DFT results

crystal	symmetry	case	functional	remark	result	measured
monoclinic GeSn$_{5}$O$_{6}$	No. 8	-	WC	doubtful: it includes the strain energy of another functional's geometry	formation energy per atom -1.28 eV per atom	-
monoclinic ordered In$_{0.5}$Sc$_{0.25}$Al$_{0.25}$N	No. 8	uniaxial [100] strain of +2%	PBEsol0	-	computed electronic band gap 2.94 eV	-
orthorhombic WGeSi	No. 38	-	GGA-PBE	-	a-axis lattice constant 9.308 Å; b-axis length 4.651 Å; c 8.069 Å; density 10.82 g/cm3; ⟨d$_{NN}$⟩ 2.638 Å	-
tetragonal Ru$_{2}$NiSi$_{6}$	No. 139	-	r²SCAN	-	density 5.577 g/cm3; ⟨d$_{NN}$⟩ 2.381 Å; a-axis lattice constant 3.796 Å; c 17.74 Å; Ru-site bond length averaged over the 8 nearest neighbours 2.446 Å	-
Sn2ZrS5Se	P3m1	-	LDA	-	computed direct gap E$_{g}$,dir 0.997 eV	-
monoclinic ordered MoS$_{1.5}$Se$_{0.25}$Te$_{0.25}$	No. 6	[010]–[001] shear strain: +2.25%	GFN1-xTB (tight binding)	doubtful: it relaxed to a cell whose proportions differ from the given one's by over 8%	electron effective mass 0.85 m0	-
tetragonal ordered In$_{0.75}$Ga$_{0.25}$Sb$_{0.5}$As$_{0.5}$	No. 115	-	GGA-PBEsol	-	atomic volume 29.9 A^3/atom	-
rhombohedral Ru$_{2}$NbN$_{2}$	No. 160	-	LDA	doubtful: it includes the strain energy of another functional's geometry	formation energy per atom -0.03 eV per atom	-
monoclinic ordered Ta$_{0.5}$Nb$_{0.5}$N	No. 5	-	PET-MAD-S 1.6 (machine-learned potential)	-	bulk elastic modulus 270 GPa	-
trigonal TaTiN	No. 157	-	PET-OMAD-S (machine-learned potential)	-	bulk elastic modulus 225 GPa	-
PbMoO3	Pm-3m	on the lattice of PbBiO3	GGA-PBEsol	-	isotropic Poisson ratio (VRH) 0.364	-
moissanite-6H (SiC)	-	(0001) plane strained biaxially by +4.5%	GLLB-SC	-	hole effective mass (harmonic mean over directions) 0.489 m0	SiC (6H, P63mc): hole mass = 1 m_e (p-type, Hall measurements)
orthorhombic Nb$_{3}$V$_{3}$SnGe	No. 25	uniaxial [010] strain of -0.8%	GGA-PBE	-	maximum first-shell Sn–neighbour separation r$_{max}$ 2.897 Å; average strain perpendicular to the loading direction 0.234 %	-
tetragonal BaBiS$_{2}$F	No. 129	-	LDA	-	computed direct gap E$_{g}$,dir 0.836 eV	-
Si-I	-	-	GGA-PBE	-	bulk elastic modulus 88 GPa	bulk modulus = 99 GPa (experimental reference value)
AlBNP	Pmm2	-	GGA-PBEsol	-	formation energy per atom -0.43 eV per atom	-
orthorhombic ordered Mo$_{0.75}$W$_{0.25}$S$_{2}$	No. 44	(010) plane strained biaxially by +1%	r2SCAN+D3(BJ)	-	a-axis lattice constant 3.201 Å; b-axis length 24.58 Å; c 5.545 Å; density 5.542 g/cm3; ⟨d$_{NN}$⟩ 2.407 Å; shortest S–X distance (X in the first shell) 2.403 Å	-
cubic SrTiO3	Pm-3m	-	GGA-PBEsol	-	formation energy per atom -3.24 eV per atom	formation enthalpy = -1653 kJ/mol (perovskite, galvanic cell measurements)
trigonal Sc$_{3}$C$_{2}$I	No. 164	keeping the Y$_{3}$C$_{2}$I lattice	PW91	-	computed electronic band gap 0.39 eV	-
Ti2TaC2Si	P63mc	+2.25% biaxial strain in the (0001) plane, other dimensions held	GGA-PBE	doubtful	strain-induced change in total energy 16.43 meV/atom	-
trigonal Cd$_{3}$Zn$_{3}$SSe$_{5}$	No. 156	-	MACE-MPA-0+D3(BJ) (machine-learned potential)	-	atomic volume 25.2 A^3/atom	-
orthorhombic Cs$_{2}$SnBr$_{3}$I$_{3}$	No. 42	(001) plane strained biaxially by +2.25%	HSE	-	computed electronic band gap 1.43 eV	unstrained Cs2SnBr3I3 (cubic, Fm-3m): band gap = 1.43 eV
cubic LaAlO$_{3}$	-	(110) plane strained biaxially by +1.5%	GW (G₀W₀@PBEsol)	-	computed direct gap E$_{g}$,dir 4.869 eV	unstrained LaAlO3 (perovskite, R-3c): band gap = 5.6 eV
orthorhombic ordered Cd$_{0.5}$Zn$_{0.5}$Se$_{0.5}$Te$_{0.5}$	No. 25	(001) plane strained biaxially by +1%	PET-MAD-S 1.6 (machine-learned potential)	-	lowest optical-branch frequency at the BZ center (negative for an imaginary mode) 48.24 1/cm	-